Calculated properties

r²SCAN gives Ge7SSe5Te (R3m) (remark: doubtful: it relaxed to a cell whose proportions differ from the given one's by over 8%) an average volume per atom of 24.0 Å³/atom. HSE gives Ta2O5 (Cmmm) (P2/m symmetry prior to optimization) an average volume per atom of 13.7 Å³/atom. In experiments on Ta2O5 (Pmmm), the volume is 12.73 Å³/atom (diffraction). N12 gives Sc3NiGa2Al3 (P-62m) an average volume per atom of 16.7 Å³/atom. HSE12s predicts that L21 Fe2MnGa (Fm-3m) (remark: not the ground state; doubtful) has an average volume per atom of 14.9 Å³/atom. GGA-PBEsol gives TiIrCoAl (F-43m) (P = 8 GPa) an average volume per atom of 12.7 Å³/atom. SevenNet-l3i5 (machine-learned potential) predicts that AlSbO4 (Cmcm) has an average volume per atom of 11.9 Å³/atom. rev-vdW-DF2 gives SbSeBr (P3m1) an average volume per atom of 29.8 Å³/atom. mBEEF gives Hg4BiSb7 (P3m1) an average volume per atom of 28.8 Å³/atom.